First-principles data

formula, space group, case, functional, remark, result, lab value
RuCu4Al5, Cm, "neutral Cu vacancy (next to 6 Al, 3 Cu and 1 Ru), 30-atom cell, from the pure elements", PET-OMat-S (machine-learned potential), -, defect formation enthalpy ΔH_f 1.32 eV, -
B2 nickel monoaluminide, -, "substitutional In on the Ni site (InNi), 1-in-16 replacement", HSE06 hybrid DFT, doubtful, substitution energy 2.96 eV, -
Nb2Cu, -, "thin (001)-oriented layer, ≈9 Å thick, Nb → V substitution at the outermost Nb sites", HSE06 hybrid DFT, -, magnetization M 0.76 μ_B/atom, -
K2SrCd2O4, C2/m, "(010) surface, 5.6 Å thin film", r2SCAN meta-GGA, -, ionisation energy 3.97 eV, -
SrCaCu2P2, P-3m1, -, HSE06 hybrid DFT, "doubtful: the average over energy may be far from the value at the Fermi level itself, and can even change the other way", D(E) averaged from about 0.4 eV below to about 0.4 eV above E_F 0.049 states/eV per atom, -
Cu2ZnSnS4 (copper zinc tin sulfide), P-42c, -, GW (G0W0@HSE06), -, theoretical widest gap in the density of states around E_F 1.048 eV; theoretical energy separation between the highest filled and lowest empty states 1.048 eV, -
HgZn2STe2, P3m1, "neutral Hg vacancy defect (VHg), 24-site supercell, all Δμ = 0 relative to the elemental phases", HSE06 hybrid DFT, doubtful: it includes the strain energy of another functional's geometry, defect formation enthalpy ΔH_f 1.34 eV, -
MgCuP, P4/nmm, "(001) surface, 6.1 Å film", HSE06 hybrid DFT, -, theoretical band-gap energy 0.85 eV, -
RbK2PtO4, I-4m2, -, HSE06 hybrid DFT, -, theoretical band-gap energy 0.00 eV, -
CsPbInBr5Cl, P1, -, SevenNet-l3i5 (machine-learned potential), -, atomic volume 43.6 Å3/atom, -
CoPt2Cu4, Immm, "(100) surface, 6.7 Å thin film", r2SCAN meta-GGA, -, vacuum work function 4.51 eV, -
LiBiF4, I41/a, -, SCAN+rVV10, doubtful: it includes the strain energy of another functional's geometry, E_form -2.78 eV atom⁻¹, -
beta-silver aluminum oxide, -, -, SOGGA, -, theoretical widest gap in the density of states around E_F 0.674 eV; theoretical energy separation between the highest filled and lowest empty states 0.674 eV, band gap = 2.95 eV (powder)
W3Mo, P4/mmm, "neutral O interstitial (O_{i}), supercell size: 32 atoms", GGA-PBEsol, -, D(E) averaged from about 0.4 eV below to about 0.4 eV above E_F 0.534 states/eV per atom, -
Pb2Sn4ZnHgSe8, C2/m, -, PET-OMat-S (machine-learned potential), -, Hill shear modulus 15.33 GPa; polycrystalline Young's modulus (Hill) 41.54 GPa; max. Γ phonon freq. (computed cell) 147.7 1/cm; ν_VRH 0.355; polycrystalline P-wave velocity 3.152 km/s; transverse sound velocity v_t of the polycrystalline aggregate 1.494 km/s, -
B2 PdAl, -, "substitutional Cu on the Al site (CuAl), 1-in-16 replacement", HSEsol, -, D(E) averaged from about 0.4 eV below to about 0.4 eV above E_F 0.264 states/eV per atom, -
Fe2CrMn, Immm, -, PET-OMat-S (machine-learned potential), -, K_0 152 GPa, -
L12 VCo3, -, "substitutional Ga on the Co site (Ga_{Co}), 1-in-24 replacement", PET-OMat-S (machine-learned potential), -, substitution energy -0.16 eV, -
Au5GaSn4, P1, -, r2SCAN meta-GGA, -, D(E) averaged from about 0.4 eV below to about 0.4 eV above E_F 0.384 states/eV per atom, -
Ba4NiO6, R-3c, "neutral O vacancy defect (VO), supercell size: 44 atoms", HSE06 hybrid DFT, -, theoretical widest gap in the density of states around E_F 2.550 eV; theoretical energy separation between the highest filled and lowest empty states 2.550 eV; total magnetic moment per cell 2 Bohr magnetons; largest local spin magnetic moment μ_spin 0.894 Bohr magnetons, -
K2BF6, Cm, -, r2SCAN meta-GGA, -, a-axis lattice constant 9.853 Å; b lattice parameter 5.271 Å; unit cell dimension c 5.048 Å; ρ_calc 2.573 g/cc; mean nearest-neighbour distance 1.820 Å; β angle of the conventional unit cell 91.94 degrees, -
K2HF, P4/mmm, "substitutional Cs on the K site (CsK) (next to 4 F and 2 H), 1-in-16 replacement", HSEsol, -, theoretical widest gap in the density of states around E_F 4.731 eV; theoretical energy separation between the highest filled and lowest empty states 4.731 eV, -
CuCo2As2O8, P-1, -, CHGNet 0.3.0 (machine-learned potential), without LO-TO splitting, highest phonon wavenumber at q = 0 (without LO–TO splitting) 713 1/cm, -
Au2Al, Pnma, "(100) surface, 6.8 Å thin film", SOGGA, -, D(E) averaged from about 0.2 eV below to about 0.2 eV above E_F 0.399 states/eV per atom, -